DFT results

HSE03 gives CuBS2 [I-42d] (+2% biaxial strain in the (110) plane) a calculated E_gap of 2.67 eV. In the lab, unstrained CuBS2 (I-42d) shows a band gap of 3.61 eV (powder, UV-Vis diffuse reflectance).

HSE06 predicts that Li3 Nb1 S3 Te1 [R3m, No. 160] (remark: doubtful: it includes the strain energy of another functional's geometry) has an enthalpy of formation of -1.16 eV/atom.

LDA predicts that O3 Pt1 Sr1 [Cmcm, No. 63] has a calculated E_gap of 0.89 eV.

PET-MAD-S 1.6 (machine-learned potential) predicts that Be3 Cd1 S2 Te2 [Pm, No. 6] (remark: without LO-TO splitting) has a top zone-centre optical mode of 570 cm^-1.

SOGGA11 gives Ge3 Pb2 Sn3 [R3m, No. 160] a volume of 31.8 Å3/atom.

HSE06 gives Mo1 Pt2 W1 [I4/mmm, No. 139] an electronic DOS in a window of about ±0.2 eV centered on the Fermi energy of 0.540 states/eV per atom and an average Fermi velocity of 4.302 10⁵ m/s.

r²SCAN predicts that Hf2 Ir1 [I4/mcm, No. 140] has an enthalpy of formation of -0.75 eV/atom.

PET-MAD-S 1.6 (machine-learned potential) gives Mg3Ga2O6 [R3m] a volume of 11.1 Å3/atom.

optB86b-vdW gives TiCu [Pmma] an electronic DOS in a window of about ±0.2 eV centered on the Fermi energy of 1.063 states/eV per atom, an average Fermi velocity of 2.859 10⁵ m/s, a spin polarisation near the Fermi level of 0.86 % and a maximum local spin moment of 0.183 Bohr magnetons.

HSE06+D3 predicts that Br1 Cl1 N1 [P-1, No. 2] (+0.8% biaxial strain in the (100) plane) has a min. optical phonon freq. at Γ (imag. as negative) of -127.0 cm^-1.

r²SCAN predicts that Au1 Cu1 K2 O4 [Amm2, No. 38] (on the lattice of Rb2CuAuO4) (remark: without LO-TO splitting) has a top zone-centre optical mode of 631 cm^-1.

WC gives Al1 Au6 Pd1 [I4/mmm, No. 139] (on the lattice of MgPdAu6) an electronic DOS in a window of about ±0.2 eV centered on the Fermi energy of 0.292 states/eV per atom.